DFT results

| crystal | space group | case | method | remark | workfunction [eV] | lab value |
|---|---|---|---|---|---|---|
| body-centered cubic niobium(111) surface | - | 4.8 Å film | GGA-PBEsol | - | 3.78 | work function 3.88 eV (bcc, single crystal, (111) face, thermionic emission) |
| NaCd(010) surface | Pmmn | 5.2 Å film | GGA-PBEsol | - | 3.08 | - |
| Cu₅Al(100) surface | C2/m | 12.7 Å film | GGA-PBE | - | 4.89 | - |
| rhombohedral graphite (carbon) | - | free-standing 2D crystal, 1 layer | DFT-LDA | doubtful | 4.45 | C (bilayer graphene, P63/mmc): work function 4.37 eV (few layers, film, 2 layers, 300 K, scanning Kelvin probe microscopy with gold-calibrated tip) |